Calculated properties

NiAu2Zn (space group P4/mmm, tetragonal) / PET-OMAD-S (machine-learned potential) / bulk modulus 159 GPa
NaAgS (space group Cmme, orthorhombic) / PET-MAD-S 1.6+D3(BJ) (machine-learned potential) (remark: doubtful: it relaxed to a cell whose proportions differ from the given one's by over 8%) / frequency of the lowest Γ-point optical mode (negative values denote imaginary frequencies) 31.58 cm-1
Mg3MoP4 (space group Pmn21), +0.5% uniaxial strain along [100] / r2SCAN meta-GGA / strain energy 0.079 meV atom⁻¹ / uniaxial normal stress (compression negative) 0.220 GPa
PbAlBHfSe6 (space group R3, rhombohedral) / DFT-LDA / electron band mass 0.29 m₀
K2NaSbO4 (space group I-4, tetragonal) / r²SCAN+D3(BJ) (remark: without LO-TO splitting) / ω_max(Γ) 726 cm-1
Zr3Pt2NiGa3 (space group P-62m, hexagonal) / GGA-PBEsol / mean atomic volume 16.6 Å³ per atom
Na2HgSnSe4 (space group I-4, tetragonal) / r2SCAN meta-GGA / hole conductivity effective mass (directional harmonic mean) 0.554 m₀ / G_Hill 6.74 GPa / Young's modulus E in the Hill approximation 18.61 GPa / second-order elastic constant C11 42.54 GPa / second-order elastic constant C12 24.25 GPa / second-order elastic constant C13 24.97 GPa
PtPbBiO6 (space group P312), -1.2% biaxial strain in the (0001) plane / vdW-DF3-opt2 / mean atomic volume 14.1 Å³ per atom
Ti3TeSe (space group Cmcm, orthorhombic) / rVV10 / bulk modulus 50 GPa
L12 FePd3 (space group Pm-3m) / r²SCAN+SOC / density of electronic states g(E) within roughly 0.2 eV on either side of the Fermi level 0.645 states/eV per atom / largest atomic spin magnetic moment 3.503 μ_B / magnitude of the largest atomic orbital magnetic moment 0.061 μ_B [measured: ordered moment 3 μB (for Fe, neutron diffraction)]
TaS2 (space group R-3m, rhombohedral), under uniaxial strain of -2.4% in the [1-100] direction / DFT-LDA / frequency of the lowest Γ-point optical mode (negative values denote imaginary frequencies) 223.1 cm-1
LaAlTe2 (space group Pm, monoclinic) / DFT-LDA (remark: doubtful) / hole conductivity effective mass (directional harmonic mean) 0.123 m₀
HfS (space group P63/mmc, hexagonal) / r2SCAN meta-GGA / ΔE_f -1.57 eV atom⁻¹
wurtzite AlN (space group P63mc) / HSE06 hybrid DFT / calculated band gap E_g 5.61 eV [measured: band gap 6.1 eV (wurtzite, 0 K)]
MgCd4Se5 (space group I-4, tetragonal) / DFT-LDA / hole conductivity effective mass (directional harmonic mean) 0.176 m₀
Cu2InBSe4 (space group I-4, tetragonal) / DFT-LDA (remark: doubtful: it includes the strain energy of another functional's geometry) / ΔE_f -0.22 eV atom⁻¹
ScTiSnN (space group P-3m1, trigonal) / r2SCAN meta-GGA / electron-phonon resistivity at 300 K 23.8 micro-ohm cm
GaAl5P3Bi3 (space group Pmm2, orthorhombic) / mTASK / hole conductivity effective mass (directional harmonic mean) 0.210 m₀
Pt6CdAg3 (space group Pm), +2.25% biaxial strain in the (010) plane, other dimensions held / PET-OMAD-S (machine-learned potential) / strain energy 19.83 meV atom⁻¹ / mean biaxial stress (tension positive) 8.572 GPa
ZrZnCu (space group P-6m2) / r²SCAN+rVV10 / calculated band gap E_g 0.00 eV
Sr2Ca2IBr7 (space group Cm) / DFT-LDA / hole conductivity effective mass (directional harmonic mean) 0.807 m₀
Ag2In2Zr2Te3Se3 (space group Pm, monoclinic) / r2SCAN meta-GGA / hole conductivity effective mass (directional harmonic mean) 0.518 m₀ / maximum zone-centre vibrational frequency of the computational cell 218.4 cm-1 / mixing enthalpy with respect to P21/m AgInZrTe3 and P21/m AgInZrSe3 31.15 meV atom⁻¹
AlS (space group R-3m, rhombohedral) / r²SCAN+D3(BJ) / calculated smallest valence-to-conduction band gap at the same k-point 2.824 eV
Cs2AlCl5 (space group I4mm) / GGA-PBEsol / bulk modulus 11 GPa